Calculated properties

| Compound | Space group | System | experiment | Theory | Remark | Result |
|---|---|---|---|---|---|---|
| cubic BN | - | +2.4% uniaxial strain along [110], other dimensions held | unstrained BN (zinc blende (cubic), F-43m): highest zone-centre phonon = 1056 cm⁻¹ (Raman scattering) | MACE-MPA-0+D3(BJ) (machine-learned potential) | without LO-TO splitting | highest-frequency Γ mode without LO–TO splitting 983 cm^-1 |
| Pb2Ga2Te5 | P-3m1, no. 164 | -3% biaxial strain in the (11-20) plane | - | rev-vdW-DF2 | - | D(E) averaged from about 0.2 eV below to about 0.2 eV above EF 0.400 states/eV per atom; strain energy 6.385 meV atom⁻¹; mean in-plane stress (negative in compression) -1.336 GPa |